tetragonal CdMnTe2 in P4/mmm was studied in LDA (remark: not the ground state), where its net moment equals 1.18 μB/atom.
Within r2SCAN, triclinic K4Pd3CoF12 in P-1 is found to have a net moment of 0.04 μB/atom.
tetragonal MnIr5In2B2 in P4/mbm was studied in PBE, where its net moment equals 0.00 μB/atom.
Pd3Fe in I4/mmm was studied in PBE, where its net moment equals 1.01 μB/atom. In experiments on Pd3Fe (Pm-3m), the saturation moment per atom is 1.147 μB (experimental moment per unit cell).
cubic BaSrFeBiO6 in F-43m (at a pressure of 4 GPa) was studied in r2SCAN (remark: not the ground state), where its net moment equals 0.30 μB/atom.
Within PBEsol, FeCo2Pt in Cm (+1.5% uniaxial strain along [001]) is found to have a net moment of 1.65 μB/atom.
K2MnF4 in I4/mmm was studied in PBEsol+U, where its net moment equals 0.00 μB/atom.
Cr3Se4 in C2/m (spins ferromagnetic) was studied in HSE06, where its net moment equals 1.43 μB/atom.
Within PBEsol, orthorhombic ZrMnSn2 in Pmm2 (antiferromagnetic order between adjacent (100) planes) is found to have a net moment of 0.00 μB/atom.
orthorhombic Ti2MnCo3 in Pmma was studied in PBE, where its net moment equals 0.98 μB/atom.
orthorhombic RbAgNiO2 in Cccm was studied in PBE+U, where its net moment equals 0.00 μB/atom.
Fe3Ni5 in Pmm2 was studied in PBEsol, where its net moment equals 1.39 μB/atom.
Within PBE, monoclinic Co5AgCu2 in Pm (under biaxial strain of +1.6% in the (100) plane, other dimensions fixed) is found to have a net moment of 1.06 μB/atom.
Within PBE, Co2Pt2GaGe in P-6m2 is found to have a net moment of 0.40 μB/atom.
trigonal KPrH2 in P-3m1 was studied in PBE, where its net moment equals 0.66 μB/atom.
Within r2SCAN, tetragonal La2Mn2O3Se2 in I4/mmm (ε_[100] = -2%, uniaxial) is found to have a net moment of 0.00 μB/atom.